First-principles data

compound; space group; case; measured; theory; remark; result
CdZnSSe; P3m1, No. 156; copper incorporated on the zinc sublattice, 1-in-9 replacement; -; WC; doubtful; "total spin magnetic moment of the cell 0.474 μ_B; largest local spin magnetic moment μ_spin 0.089 μ_B"
half-Heusler zirconium nickel stannide; F-43m, No. 216; -; volume 18.91 Å³/atom (diffraction); DFT (PBE); -; average volume per atom 19.4 Å3/atom
Au₅Sn; R32, No. 155; antimony incorporated on the tin sublattice, 1-in-4 replacement; -; PET-OMAD-S (machine-learned potential); -; ΔE_sub 0.50 eV
InGaN₂(11-20) surface; P3m1, No. 156; t_film = 10.1 Å; -; DFT (PBEsol); -; IP 5.44 eV
Cs₂TiGe₃O₉; P6₃/m, No. 176; -; a = 7.191, c = 10.36 Å (diffraction); DFT (PBE); -; "unit-cell parameter a 7.318 Å; cell length c 10.55 Å"
CaCd₃; -; (111)-oriented film, ~13 Å thick; -; r2SCAN+D4; doubtful; near-Fermi-level density of states (DOS, window half-width ≈ 0.2 eV) 0.488 states/eV per atom
In5AlN6; P3m1; neutral N vacancy (site 5 of 6), 36-atom cell, from the pure elements; -; DFT (PBEsol); -; formation energy E_f 1.57 eV
CoPtNiAl₃(110) surface; C2/m, No. 12; t_film = 9.7 Å; -; MACE-MPA-0 (machine-learned potential); -; specific surface energy 1.53 J/m2
HfTa₂NbC₄; Cmmm, No. 65; neutral tantalum on the niobium site, 32-site supercell; -; r2SCAN+rVV10; -; near-Fermi-level density of states (DOS, window half-width ≈ 0.4 eV) 0.285 states/eV per atom
Au₂BrCl; I-4m2, No. 119; -; -; PET-MAD-S 1.6+D3(BJ) (machine-learned potential); -; average volume per atom 26.0 Å3/atom
tetragonal monostrontium ruthenate; I4/mcm, No. 140; -; SrRuO3 (perovskite, Pnma): ordered moment 1.4 μB (for Ru, neutron diffraction); DFT (PBE); -; "near-Fermi-level density of states (DOS, window half-width ≈ 0.4 eV) 0.504 states/eV per atom; spin polarization around the Fermi energy -27.97 %; largest local spin magnetic moment μ_spin 1.315 μ_B"
InVC₂; P3m1, No. 156; neutral indium vacancy, 36-site supercell; -; DFT (PBEsol); -; "average outward relaxation of the first-neighbor shell around the defect 0.130 Å; largest atomic shift in the host crystal 0.558 Å"